DFT results

Task: estimate the DFT-r2SCAN result for Co₂TiZr [Fm-3m, cubic].
Answer: enthalpy of formation -0.3 eV per atom

Task: estimate the r²SCAN+rVV10 result for AuYSb [F-43m, cubic].
Answer: enthalpy of formation -0.8 eV per atom

Q: What does DFT-r2SCAN give for Bi₂RhNi [P-3m1, trigonal]?
A: The enthalpy of formation is -0.1 eV per atom.

Task: estimate the DFT-r2SCAN result for α-VNaO₃.
Answer: enthalpy of formation -2.5 eV per atom
Experiment gives VNaO3 (C2/c) a formation enthalpy of -1145 kJ/mol (monoclinic, 298 K).

Q: What does r²SCAN+rVV10 give for NiLiN [P-6m2, hexagonal]?
A: The enthalpy of formation is -0.1 eV per atom.

Task: estimate the DFT-r2SCAN result for SrBi2O6 [P-31m].
Answer: enthalpy of formation -1.5 eV per atom

Task: estimate the DFT-PBE result for PaB₂ [P6/mmm, hexagonal].
Answer: enthalpy of formation -0.7 eV per atom

Q: What does DFT-PBE give for Lu₄ON₃ [Pm-3m, cubic]?
A: The enthalpy of formation is -2.0 eV per atom.

Task: estimate the DFT-r2SCAN result for Ca5Pd2Tl [I4/mcm].
Answer: enthalpy of formation -0.6 eV per atom

Task: estimate the DFT-r2SCAN result for AuPtZr [Pnma, orthorhombic].
Answer: enthalpy of formation -1.0 eV per atom

Task: estimate the r²SCAN+rVV10 result for AgGeSb₂Te₅ [P3m1, trigonal].
Answer: enthalpy of formation 0.0 eV per atom

Task: estimate the r²SCAN+rVV10 result for AuCuCs₂S₂ [C2/m, monoclinic].
Answer: enthalpy of formation -0.9 eV per atom

Task: estimate the DFT-PBEsol result for SnCaS₃ [R-3, rhombohedral].
Answer: enthalpy of formation -1.1 eV per atom

Task: estimate the DFT-r2SCAN result for TaTiC₂ [R-3m, rhombohedral].
Answer: enthalpy of formation -0.9 eV per atom

Q: What does DFT-PBEsol give for Ir₃ZrB₄ [P6₃/m, hexagonal]?
A: The enthalpy of formation is -0.6 eV per atom.

Task: estimate the r²SCAN+rVV10 result for TlBiO2(NO3)2 [P2221].
Answer: enthalpy of formation -0.7 eV per atom

Task: estimate the DFT-r2SCAN result for TlBi [Pm-3m].
Answer: enthalpy of formation 0.1 eV per atom

Task: estimate the DFT-r2SCAN result for MoTiB₄ [Immm, orthorhombic].
Answer: enthalpy of formation -0.7 eV per atom

Task: estimate the DFT-r2SCAN result for Tl₂Zr₃N₂ [R-3m, rhombohedral].
Answer: enthalpy of formation -1.1 eV per atom

Task: estimate the DFT-r2SCAN result for Al₉Co₂Sr [P6/mmm, hexagonal].
Answer: enthalpy of formation -0.4 eV per atom

Task: estimate the DFT-r2SCAN result for PbNi₂Y₅ [Cmcm, orthorhombic].
Answer: enthalpy of formation -0.3 eV per atom

Q: What does DFT-r2SCAN give for Pd₇Rh₆La₄ [Im-3m, cubic]?
A: The enthalpy of formation is -0.5 eV per atom.

Task: estimate the DFT-r2SCAN result for ZnIr₃ [R-3m, rhombohedral].
Answer: enthalpy of formation -0.1 eV per atom

Task: estimate the HSE06+D3 result for Tl2AlSe2Br [I-4m2].
Answer: enthalpy of formation -0.8 eV per atom

Q: What does DFT-r2SCAN give for Ni₂Nb₅TiSi₆ [Imm2, orthorhombic]?
A: The enthalpy of formation is -0.7 eV per atom.

Q: What does r²SCAN+rVV10 give for HoZrSb [I4/mmm]?
A: The enthalpy of formation is -0.9 eV per atom.

Q: What does optB86b-vdW give for BaAs₄O₇ [P6/mmm, hexagonal]?
A: The enthalpy of formation is -1.4 eV per atom.

Task: estimate the DFT-r2SCAN result for Eu₂NBr [R-3m, rhombohedral].
Answer: enthalpy of formation -1.6 eV per atom

Task: estimate the DFT-PBEsol result for InSmO₃ [R-3, rhombohedral].
Answer: enthalpy of formation -2.5 eV per atom

Task: estimate the r²SCAN+rVV10 result for phoenicochroite (CrPb₂O₅).
Answer: enthalpy of formation -1.7 eV per atom
In the lab, CrPb2O5 (C2/m) shows a formation enthalpy of -1172 kJ/mol (298.15 K, acid solution calorimetry).

Q: What does DFT-r2SCAN give for AlLi₂ON [P6₃mc, hexagonal]?
A: The enthalpy of formation is -1.8 eV per atom.

Q: What does DFT-r2SCAN give for α-LiGaO2 [R-3m]?
A: The enthalpy of formation is -2.2 eV per atom.